Calculated properties

With PET-OMat-S (machine-learned potential), we obtain for ordered Hf$_{0.5}$Zr$_{2.5}$Rh$_{2}$Cu (space group No. 107) (+1.5% isotropic strain within the (110) plane) a mean atomic volume of 17.6 Å^3/atom. With HSE06, we obtain for MoSe$_{2}$Te$_{2}$V (space group No. 187) (remark: doubtful: it includes the strain energy of another functional's geometry) an E$_{f}$ of -0.53 eV atom⁻¹. Calculations on Au$_{2}$HfIr (space group No. 123) with HSE06 yield an electronic density of states near the Fermi level (within about 0.2 eV) of 0.503 states/eV per atom and an average v$_{F}$ of 4.300 10⁵ m/s. Calculations on ordered In$_{0.5}$Al$_{0.25}$Ga$_{0.25}$S (space group No. 8) with PET-MAD-S 1.6 (machine-learned potential) yield a polycrystalline shear modulus in the Voigt-Reuss-Hill approximation of 20.00 GPa, a Hill-averaged Young's modulus of 50.21 GPa, a highest phonon frequency at q = 0 for the cell used in the calculation of 462.7 cm^-1, an energy relative to the composition-weighted average of InAlS$_{2}$ and InGaS$_{2}$ in their Ima2 forms of 2.021 meV atom⁻¹, a Poisson's ratio (Voigt–Reuss–Hill average) of 0.255 and a longitudinal wave velocity of the polycrystalline aggregate of 3.956 km/s. With PBEsol, we obtain for GePRb (space group No. 160) a mean atomic volume of 26.3 Å^3/atom. Calculations on SnHf4O9 (space group C2) with r²SCAN yield an E$_{f}$ of -3.21 eV atom⁻¹. Calculations on Cl$_{2}$Se$_{2}$Th (space group No. 12) with HSE06+D3(BJ) yield a mean atomic volume of 28.0 Å^3/atom. With r²SCAN, we obtain for GeSi3 (space group R-3) (-0.5% biaxial strain in the (0001) plane) a strain perpendicular to the (0001) plane of 0.236 %. Calculations on diindium sulfide (In$_{2}$S) (space group No. 166) with HSE06 yield a calculated band gap E$_{g}$ of 0.00 eV. With MACE-MPA-0 (machine-learned potential), we obtain for Er$_{2}$GaLa (space group No. 123) an E$_{f}$ of -0.30 eV atom⁻¹. With rMS-RPBEl, we obtain for θ-aluminum(III) oxide (space group No. 12) a calculated band gap E$_{g}$ of 5.24 eV. In experiments on it, the band gap is 7.4 eV (θ). Calculations on MgLaPd2Ga (space group I-4m2) with HSE06 yield an electronic density of states near the Fermi level (within about 0.2 eV) of 0.478 states/eV per atom. With TASK, we obtain for As$_{3}$ScTe$_{6}$ (space group No. 160) a hole eff. mass (directional harmonic avg.) of 0.296 m0. With HISS, we obtain for CsCl-type iron monosilicide (ε$_{biax}$ = +3% in the (001) plane, all other strains zero) (remark: without LO-TO splitting) a highest phonon wavenumber at q = 0 (without LO–TO splitting) of 290 cm^-1. In experiments on unstrained FeSi (cubic B20, P213), the highest zone-centre phonon is 436 cm⁻¹ (Raman scattering). With PBEsol, we obtain for CaCu$_{2}$Sn (space group No. 123) an elastic constant C$_{13}$ of 50.14 GPa, an elastic constant C$_{33}$ of 102.8 GPa, an elastic constant C$_{44}$ of 30.64 GPa, a Drude ħω_p (rms average over x, y and z) of 7.203 eV, an intraband plasma energy for polarisation parallel to the basal plane of 5.882 eV and a bare c-axis plasma frequency ω$_{p}$,c of 9.297 eV. With HSE06, we obtain for Hf$_{2}$IrMn$_{3}$ (space group No. 166) (remark: not the ground state) an elastic constant C$_{13}$ of 69.66 GPa, an elastic constant C$_{33}$ of 287.2 GPa, an elastic constant C$_{44}$ of 92.85 GPa, a maximum spin magnetic moment on a single atom of 3.763 μ_B, a Poisson's ratio (Voigt–Reuss–Hill average) of 0.225 and a longitudinal wave velocity of the polycrystalline aggregate of 4.650 km/s. Calculations on Ga$_{2}$InSb$_{3}$ (space group No. 25) with r²SCAN yield a calculated density of 5.554 g cm⁻³, a ⟨d$_{NN}$⟩ of 2.688 Å, a cell length a of 4.434 Å, a b lattice parameter of 13.32 Å, a c-axis length of 6.270 Å and a mean bond length between the Sb site and its 4 nearest neighbours of 2.718 Å. Calculations on tantalum(III) nitride (TaN) (space group No. 194) with MACE-MPA-0 (machine-learned potential) yield a highest phonon frequency at q = 0 for the cell used in the calculation of 505.3 cm^-1. Calculations on AsP$_{2}$RbZn$_{4}$ (space group No. 123) with r²SCAN yield a calculated band gap E$_{g}$ of 0.56 eV. With r²SCAN, we obtain for Al$_{8}$Ir$_{2}$RhTi (space group No. 123) an electronic density of states near the Fermi level (within about 0.4 eV) of 0.421 states/eV per atom. Calculations on AlAs$_{2}$Ga$_{2}$P (space group No. 119) (+0.8% isotropic strain within the (001) plane) with BEEF-vdW yield a mean atomic volume of 23.1 Å^3/atom. Calculations on VRuCoPt (space group P-1) with HSE06 yield a calculated band gap E$_{g}$ of 0.00 eV. With PBEsol, we obtain for PdPt$_{2}$V (space group No. 123) a mean atomic volume of 14.4 Å^3/atom. With PBEsol, we obtain for AgNi$_{6}$Sb (space group No. 187) an aggregate shear-wave velocity V$_{S}$ of 2.489 km/s and an elastic Debye temperature θ$_{D}$ of 362.5 K. With SevenNet-0 (machine-learned potential), we obtain for Ca$_{2}$O$_{8}$Zr$_{3}$ (space group No. 12) (remark: without LO-TO splitting) a highest phonon wavenumber at q = 0 (without LO–TO splitting) of 608 cm^-1. Calculations on HfNi2Si2 (space group I4/mmm) (-1% uniaxial strain along [001]) with r²SCAN yield a mean atomic volume of 13.3 Å^3/atom. Calculations on Au$_{2}$MgY (space group No. 225) with LDA yield an electronic density of states near the Fermi level (within about 0.2 eV) of 0.522 states/eV per atom and an average v$_{F}$ of 7.329 10⁵ m/s. Calculations on RbSeTeY (space group No. 160) with LDA yield an E$_{f}$ of -1.70 eV atom⁻¹. With HSE06, we obtain for cubic manganese hexafluorozirconate (space group No. 225) a mean atomic volume of 17.6 Å^3/atom. Calculations on Ba$_{3}$GeO (space group No. 221) with r²SCAN yield a mean atomic volume of 31.0 Å^3/atom. With r²SCAN, we obtain for Al$_{2}$GaIn$_{3}$N$_{6}$ (space group No. 12) a compression modulus of 219 GPa. With PBEsol, we obtain for Ba$_{2}$ClInO$_{3}$ (space group No. 129) a static dielectric constant of 25.3.